First-principles data

r2SCAN meta-GGA gives N substituting for O (4-fold site) in fergusonite YNbO4 (space group C2/c) (12.5% N) a theoretical widest band gap in the vicinity of the Fermi level of 2.071 eV and a theoretical energy gap between occupied and unoccupied states of 1.100 eV. Measurements on undoped YNbO4 (monoclinic fergusonite, C2/c) find a band gap of 4.56 eV (powder, 300 K, diffuse reflectance).
HSE03 predicts that V substituting for Hf (site 3 of 3) in Hf3Zr3N4O6 (space group Cm) (11.1% V) has a theoretical widest band gap in the vicinity of the Fermi level of 2.646 eV, a theoretical energy gap between occupied and unoccupied states of 2.646 eV, a cell spin magnetic moment of 1 Bohr magnetons and a maximum local spin moment of 0.838 Bohr magnetons.
SCAN gives a substitutional tellurium impurity at the sulfur site (next to 3 Cd and 3 Zn) in MgCdZnS3 (space group P3m1, #156) (1 in 12) (remark: doubtful: the step to a band edge, which was taken from another method's bands, may not hold here) a theoretical widest band gap in the vicinity of the Fermi level of 0.450 eV and a theoretical energy gap between occupied and unoccupied states of 0.450 eV.
DFT-LDA gives Mo4SeTe7 (space group P3m1) a theoretical widest band gap in the vicinity of the Fermi level of 0.454 eV and a theoretical energy gap between occupied and unoccupied states of 0.454 eV.
HSE03 gives a neutral sulfur antisite on the tin site in TiSn2S6 (space group P-3m1, #164) (36-atom cell) (remark: doubtful: the cells may differ in a second way, such as a distortion that only some of them made, so their differences needn't come from the stated change) a theoretical widest band gap in the vicinity of the Fermi level of 1.068 eV and a theoretical energy gap between occupied and unoccupied states of 1.068 eV.
HSE06@PBE predicts that La3YO6 (space group Cm, #8) has a theoretical widest band gap in the vicinity of the Fermi level of 5.718 eV and a theoretical energy gap between occupied and unoccupied states of 5.718 eV.
PBE0+D4 gives HgZn7S6Se2 (space group Cm, #8) a theoretical widest band gap in the vicinity of the Fermi level of 2.941 eV and a theoretical energy gap between occupied and unoccupied states of 2.941 eV.
DFT (PBE) gives a substitutional silver impurity at the sodium site in rocksalt NaF (1 in 16) a theoretical widest band gap in the vicinity of the Fermi level of 3.319 eV and a theoretical energy gap between occupied and unoccupied states of 3.319 eV. Experimentally, undoped NaF (Fm-3m) has a band gap of 11.5 eV.
r2SCAN+D4 gives a substitutional oxygen impurity at the nitrogen site (next to 2 Al and 2 Ga) in GaAl2N3 (space group P2, #3) (1 in 12) a theoretical widest band gap in the vicinity of the Fermi level of 3.245 eV and a theoretical energy gap between occupied and unoccupied states of 0.000 eV. When GaAl2N3 (alloy, P63mc) is measured, the band gap is 4.87 eV (film, optical transmittance and reflectance).
DFT-LDA gives W2Se3Te (space group P3m1) a theoretical widest band gap in the vicinity of the Fermi level of 0.808 eV and a theoretical energy gap between occupied and unoccupied states of 0.808 eV.
DFT (PBEsol) predicts that a substitutional tellurium impurity at the sulfur site (next to 1 Pt and 2 Sn) in SnPtS4 (space group P2/m, #10) (1 in 16) has a theoretical widest band gap in the vicinity of the Fermi level of 0.501 eV and a theoretical energy gap between occupied and unoccupied states of 0.501 eV.
DFT (PBE) gives AgNO3 (space group R3c) a theoretical widest band gap in the vicinity of the Fermi level of 1.554 eV and a theoretical energy gap between occupied and unoccupied states of 1.554 eV.
HSE06@PBE gives a neutral Te vacancy in Zn2STe (space group R3m) (28-atom cell) a theoretical widest band gap in the vicinity of the Fermi level of 1.773 eV and a theoretical energy gap between occupied and unoccupied states of 1.773 eV. Experiment gives undoped ZnS0.5Te0.5 (alloy) a band gap of 2.36 eV.
HSE06@PBE predicts that ZnSnO3 (space group R32) has a theoretical widest band gap in the vicinity of the Fermi level of 3.053 eV and a theoretical energy gap between occupied and unoccupied states of 3.053 eV. Experiment gives ZnSnO3 (R-3) a band gap of 3.7 eV (powder, optical absorption).
HSE03 predicts that a substitutional aluminum impurity at the magnesium site (site 1 of 3) in Mg6SnZnO8 (space group C2/m, #12) (8.33% Al) has a theoretical widest band gap in the vicinity of the Fermi level of 1.649 eV and a theoretical energy gap between occupied and unoccupied states of 0.000 eV.
rSCAN gives Mg2CdZnS4 (space group R-3m, #166) a theoretical widest band gap in the vicinity of the Fermi level of 1.815 eV and a theoretical energy gap between occupied and unoccupied states of 1.815 eV.
HSE06 hybrid DFT predicts that HfZrTi2O8 (space group Cm) has a theoretical widest band gap in the vicinity of the Fermi level of 4.331 eV and a theoretical energy gap between occupied and unoccupied states of 4.331 eV.
DFT (PBEsol) gives a neutral vacant tellurium site (next to 3 Hg and 1 Mg) in MgCd2Hg3Te6 (space group P3m1, #156) (36-atom cell) a theoretical widest band gap in the vicinity of the Fermi level of 0.363 eV and a theoretical energy gap between occupied and unoccupied states of 0.363 eV.
HSE06 hybrid DFT gives ScAlO3 perovskite (space group Pnma, #62) a theoretical widest band gap in the vicinity of the Fermi level of 6.549 eV and a theoretical energy gap between occupied and unoccupied states of 6.549 eV.
DFT (PBEsol) gives a neutral Si vacancy (site 2 of 2) in GeSi2N4 (space group P21/m) (28-atom cell) a theoretical widest band gap in the vicinity of the Fermi level of 2.811 eV and a theoretical energy gap between occupied and unoccupied states of 0.000 eV.
DFT (PBE) predicts that HfSnO4 (space group Cmmm, #65) (under +1.6% of biaxial strain in the (100) plane ({110} on the underlying tetragonal axes)) has a theoretical widest band gap in the vicinity of the Fermi level of 2.050 eV and a theoretical energy gap between occupied and unoccupied states of 2.050 eV.
DFT (PBE) predicts that Ta substituting for W (site 2 of 4) in W4Se5Te3 (space group Pm) (1 in 8) has a theoretical widest band gap in the vicinity of the Fermi level of 0.820 eV and a theoretical energy gap between occupied and unoccupied states of 0.000 eV.
HSE06 hybrid DFT gives ZnCo2S4 (space group Fd-3m) a theoretical widest band gap in the vicinity of the Fermi level of 1.685 eV and a theoretical energy gap between occupied and unoccupied states of 1.685 eV.
DFT-LDA predicts that a neutral vacant gallium site (site 3 of 4) in Ga4AlP4As (space group Cm, #8) (30-atom cell) has a theoretical widest band gap in the vicinity of the Fermi level of 1.382 eV and a theoretical energy gap between occupied and unoccupied states of 0.000 eV.
B3LYP gives a neutral vacant indium site (site 1 of 2) in InGa2N3 (space group P3m1, #156) (36-atom cell) (remark: doubtful: the moment doesn't fit the electron count, so bands are partly filled on this k-mesh) a theoretical widest band gap in the vicinity of the Fermi level of 0.417 eV, a theoretical energy gap between occupied and unoccupied states of 0.000 eV, a cell spin magnetic moment of 2 Bohr magnetons and a maximum local spin moment of 0.572 Bohr magnetons.
SCAN gives a substitutional antimony impurity at the carbon site in wurtzite SiC (1 in 24) a theoretical widest band gap in the vicinity of the Fermi level of 2.055 eV and a theoretical energy gap between occupied and unoccupied states of 0.000 eV. As measured, undoped SiC (2H, P63mc) has a band gap of 3.2 eV.
DFT-LDA predicts that neutral interstitial zinc in ordered Mg0.75Zn0.25O (space group P-6m2, #187) (32-atom cell) has a theoretical widest band gap in the vicinity of the Fermi level of 1.624 eV and a theoretical energy gap between occupied and unoccupied states of 1.624 eV.
HSE06@PBE gives a substitutional selenium impurity at the sulfur site in Sb2STe2 (space group R3m, #160) (1 in 7) a theoretical widest band gap in the vicinity of the Fermi level of 0.876 eV and a theoretical energy gap between occupied and unoccupied states of 0.876 eV.
PBE0@PBE predicts that CsRbGeF6 (space group F-43m, #216) has a theoretical widest band gap in the vicinity of the Fermi level of 9.094 eV and a theoretical energy gap between occupied and unoccupied states of 9.094 eV.
HSE06@PBE gives C substituting for N (site 8 of 8) in GeSn2N4 (space group Pm) (1 in 16) a theoretical widest band gap in the vicinity of the Fermi level of 1.409 eV, a theoretical energy gap between occupied and unoccupied states of 1.409 eV, a cell spin magnetic moment of 1 Bohr magnetons and a maximum local spin moment of 0.247 Bohr magnetons.
DFT (PBE) predicts that ordered Ge0.7Si0.3 (space group R3m, #160) has a theoretical widest band gap in the vicinity of the Fermi level of 0.398 eV and a theoretical energy gap between occupied and unoccupied states of 0.398 eV.
HSE06+D3(BJ) predicts that a neutral vacant hydrogen site in HInO2 (space group Pmn21, #31) (32-atom cell) (remark: doubtful) has a theoretical widest band gap in the vicinity of the Fermi level of 2.139 eV. When HInO2 (Pmn21) is measured, the optical gap is 3.7 eV (at an unstated temperature, by diffuse reflectance, on a powder).